| Compound | Space group | System | Functional | Result | observed |
|---|---|---|---|---|---|
| RuGa2 | Fddd | - | PBE | magnetization M 0.0 μB per atom | - |
| Rb3Sc2CrO6 | C2/m | compare: mixture | LDA against the same mixture | ΔE_LDA vs. competing-phase mixture 31 meV atom⁻¹ | - |
| As2U | #225 | - | PBE | ΔHf -0.3 eV atom⁻¹ | As2U (P4/nmm): formation enthalpy -0.8671 eV/atom (298 K) |
| Fe2O5V | #9 | - | r2SCAN+U | volume per atom 10 Å^3/atom | - |
| CdCo4O8V | #8 | - | r2SCAN+U | D_calc 6.06 g/cm^3; energy relative to competing phases 106 meV atom⁻¹ | - |
| Ac2CoMnO6 | #12 | - | r2SCAN+U | volume per atom 12 Å^3/atom | - |
| I2In2MgTe2 | #156 | - | HSE06 | theoretical band gap 2.1 eV | - |
| MgPdCuAu | P4/nmm | - | r2SCAN | volume per atom 15 Å^3/atom | - |
| O4Pd2Pr | #88 | - | PBE | volume per atom 13 Å^3/atom | - |
| Bi2EuMg2 | #164 | - | PBE | magnetization M 1.4 μB per atom | saturation moment per atom 1.36 μB (trigonal CaAl2Si2-type, single crystal, 2 K, SQUID magnetometry) |
| dolomite-type B2MgO6Sn | - | - | PBE | theoretical band gap 3.6 eV | - |
| Mn2(PO4)(OH)·5H2O | #1 | - | r2SCAN+U+rVV10 | D_calc 2.52 g/cm^3; energy relative to competing phases 60 meV atom⁻¹ | - |